DFT results

HSE06 run on rhombohedral Ba2ZnTeO6 (space group R-3m, #166) finished: theoretical E_gap = 3.8 eV [lab value: band gap 3.52 eV (12-layer polytype, powder, UV-visible absorption)]
HSE06 run on orthorhombic La2PdTe3 (space group Pnma, #62) finished: theoretical E_gap = 0.7 eV
HSE06 run on monoclinic C12H12Cl2GaN (space group P2_1, #4) finished: theoretical E_gap = 3.9 eV
r2SCAN run on rhombohedral Na2Ag3Cd (space group R-3m, #166) finished: theoretical E_gap = 0.0 eV
r2SCAN run on tetragonal ZrTiAl2 (space group P4/mmm, #123) finished: theoretical E_gap = 0.0 eV
HSE06 run on trigonal LiTl2IrCl6 (space group P-3m1, #164) finished: theoretical E_gap = 3.2 eV
HSE06 run on YPS4 (space group P-1) finished: theoretical E_gap = 3.0 eV
r2SCAN run on tetragonal Nb5Pd2 (space group I4/mmm, #139) finished: theoretical E_gap = 0.0 eV
r2SCAN run on orthorhombic AlGe (space group Cmc2_1, #36) finished: theoretical E_gap = 0.0 eV
HSE06 run on rhombohedral Zr3Fe8Ge (space group R3m, #160) finished: theoretical E_gap = 0.0 eV
HSE06 run on monoclinic Na2Lu(CO3)(PO4) (space group P2_1/m, #11) finished: theoretical E_gap = 6.4 eV
HSE06 run on tetragonal LiLaF4 (space group I4_1/a, #88) finished: theoretical E_gap = 9.9 eV
r2SCAN run on hexagonal Mg2CoGe (space group P6_3/mmc, #194) finished: theoretical E_gap = 0.0 eV
HSE06 run on orthorhombic RbPSe2S (space group Immm, #71) finished: theoretical E_gap = 2.0 eV
HSE06 run on monoclinic Cs2Ce2US6 (space group C2/m, #12) finished: theoretical E_gap = 2.7 eV
HSE06 run on Tl3ScPu2Te6 (space group C2/m) finished: theoretical E_gap = 1.2 eV
r2SCAN+rVV10 run on LiTl2PaSe4 (space group P2/m) finished: theoretical E_gap = 0.9 eV
HSE06 run on monoclinic BaCuFeF7 (space group Cc, #9) finished: theoretical E_gap = 3.9 eV
HSE06 run on C4N5S3 (space group P-1) finished: theoretical E_gap = 1.2 eV
HSE06 run on triclinic CuPdO3 (space group P-1, #2) finished: theoretical E_gap = 2.4 eV
HSE06 run on orthorhombic Li2PdF5 (space group Cmcm, #63) finished: theoretical E_gap = 2.9 eV
r2SCAN run on MnPt12In3 (space group P4/mmm) finished: theoretical E_gap = 0.0 eV
HSE06 run on cubic Fr2TlCrF6 (space group Fm-3m, #225) finished: theoretical E_gap = 5.5 eV
GW (G0W0@r2SCAN) run on trigonal BiF3 (space group P-3c1, #165) finished: theoretical E_gap = 8.0 eV
HSE06 run on C13H17N7O (space group P-1) finished: theoretical E_gap = 4.1 eV
HSE06 run on orthorhombic CoPO4 (space group Pca2_1, #29) finished: theoretical E_gap = 3.0 eV
r2SCAN run on rhombohedral CdSc3(BO3)4 (space group R32, #155) finished: theoretical E_gap = 0.0 eV
HSE06 run on orthorhombic C10H8N2O5 (space group Ima2, #46) finished: theoretical E_gap = 2.1 eV
HSE06 run on rhombohedral KTlB2Br8 (space group R-3, #148) finished: theoretical E_gap = 5.6 eV
HSE06 run on monoclinic Mn2TaTe3 (space group P2_1/m, #11) finished: theoretical E_gap = 0.0 eV
r2SCAN run on cubic NbFe4Ni (space group F-43m, #216) finished: theoretical E_gap = 0.0 eV
HSE06 run on monoclinic SrAt3 (space group P2_1/m, #11) finished: theoretical E_gap = 0.0 eV